When GaAl₃As₄ in P3m1, trigonal is calculated with GFN1-xTB (tight binding), the volume is 22.2 Å^3/atom.

When half-Heusler HfPtGe is calculated with r²SCAN, the volume is 19.2 Å^3/atom.

In experiments on BaTe (Fm-3m), the volume is 42.62 Å³/atom (diffraction). When rock-salt BaTe in Fm-3m is calculated with GGA-PBEsol, the volume is 42.0 Å^3/atom.

We ran SOGGA11 on Ba₂IrCu in R3m, rhombohedral (at 2 GPa) and found that its volume is 34.6 Å^3/atom.

When Ga2Al2P3As in P3m1 is calculated with r²SCAN, the volume is 21.0 Å^3/atom.

We ran r²SCAN on Be₃ZnSe₄ in P4̄3m, cubic (at 4 GPa) and found that its volume is 17.7 Å^3/atom.

We ran r²SCAN on Li₄Ta₃NbO₁₂ in Im3̄m, cubic and found that its volume is 12.1 Å^3/atom.

We ran MS-PBEl on SrLaAg₂Ga₂ in P3̄m1, trigonal and found that its volume is 25.6 Å^3/atom.

When Co2AlGe2 in P-3m1 (+2% biaxial strain in the (0001) plane) is calculated with GGA-PBEsol, the volume is 13.6 Å^3/atom.

When unstrained AlN (P63mc) is measured, the volume is 10.43 Å³/atom (diffraction). We ran PET-OMat-S+D3(BJ) (machine-learned potential) on aluminium nitride ((101̄0) biaxial strain, ε = -2.4%) and found that its volume is 10.1 Å^3/atom.

When ZrNb3C4 in I4/mmm is calculated with r²SCAN, the volume is 11.7 Å^3/atom.

When Nb7Ta in I4/mmm is calculated with GGA-PBEsol, the volume is 17.5 Å^3/atom.

We ran PET-OMat-S (machine-learned potential) on Mg₃HgRhNi in C2, monoclinic and found that its volume is 18.3 Å^3/atom.

We ran LDA on Ge₂C in I4̄m2, tetragonal and found that its volume is 14.9 Å^3/atom.

We ran LDA on Hf₄AlPb in I422, tetragonal and found that its volume is 20.4 Å^3/atom.

When V4MoAl in P4/mmm (at 2 GPa) is calculated with MACE-MPA-0 (machine-learned potential), the volume is 13.8 Å^3/atom.

In the lab, SrHfF6 (P21/c) shows a volume of 15.94 Å³/atom (293 K, diffraction). When SrHfF₆ in Fm3̄m, cubic is calculated with SCAN+rVV10, the volume is 21.1 Å^3/atom.

We ran r²SCAN on InAl₃N₄ in P3m1, trigonal and found that its volume is 11.6 Å^3/atom.

When Sr₄SSe₃ in P4/mmm, tetragonal is calculated with GGA-PBEsol, the volume is 29.1 Å^3/atom.

When Mo2PtCu in Pmm2 is calculated with GGA-PBEsol, the volume is 14.2 Å^3/atom.

When Al7As5Sb2 in R3m (at 3 GPa) is calculated with r²SCAN, the volume is 23.7 Å^3/atom.

We ran PET-OMAD-S (machine-learned potential) on VRu₂Zn in P4/mmm, tetragonal (at 8 GPa) and found that its volume is 12.6 Å^3/atom.

We ran HSE06 on YGeS in P4/nmm and found that its volume is 20.8 Å^3/atom.

We ran PET-OMat-S (machine-learned potential) on MoTaNbC3 in P4mm and found that its volume is 11.0 Å^3/atom.